formula	symmetry	system	method	remark	result	measured
Ag2 Cl6 Na1 Sc1	R3̄	+2% uniaxial strain along [1-100]	PBEsol	-	static permittivity 10.2	-
C1 Ga2	P6₃/mmc	-	PBEsol	-	phonon-limited resistivity at 300 K 35.7 μΩ cm	-
InGaNSb	P21/m	-	TM	doubtful: it includes the strain energy of another functional's geometry	energy of formation 0.06 eV/atom	-
Ba2 Cu3 P1	Pmm2	on the lattice of Ba2Pd3P	PBEsol	-	calculated band gap 0.00 eV	-
Mn1 Te4 Zn3	P4̄2m	-	PET-OMat-S+D3(BJ) (machine-learned potential)	-	energy of formation -0.31 eV/atom	-
Ba3 S2 Se1	P3̄m1	-	PBEsol	-	static permittivity 14.4	-
niobium gallium carbide MAX phase	P6₃/mmc	-1.2% biaxial strain in the (11-20) plane	r2SCAN	without LO-TO splitting	top optical phonon 652 cm-1	-
Ti2CuZn	Cmmm	-	r2SCAN	-	volume 14.9 Å³/atom	-
Pd1 Ru1 Sc2	P4/mmm	-	MACE-MPA-0 (machine-learned potential)	-	bulk modulus 128 GPa	-
Cl6 Cs1 In1 Pb1	P312	-2.4% uniaxial strain along [11-20]	MACE-MPA-0 (machine-learned potential)	without LO-TO splitting	top optical phonon 253 cm-1	-
C2 Hf4 Si1 Sn1	P6̄m2	-	r2SCAN	-	phonon-limited resistivity at 300 K 25.7 μΩ cm	-
Hf2VIrO8	Cmm2	-	LDA	doubtful: it includes the strain energy of another functional's geometry	energy of formation -3.00 eV/atom	-
Ir1 Mg1 Ru1 Ti1	F4̄3m	-	r2SCAN	-	energy of formation -0.63 eV/atom	-
silicon disulfide	Cc	-	LDA	-	volume 21.9 Å³/atom	SiS2 (I-42d): volume = 21.34 Å³/atom (diffraction)
S1 Te1 Ti1	P6̄m2	-	rVV10	-	lattice constant a 3.521 Å; lattice constant c 13.11 Å; density 4.899 g/cm³; mean distance to the nearest neighbour 2.651 Å	-
Lu3 O8 Y1	Cm	-	HSE06	-	lowest optical phonon at the zone centre (negative if imaginary) 99.95 cm⁻¹	-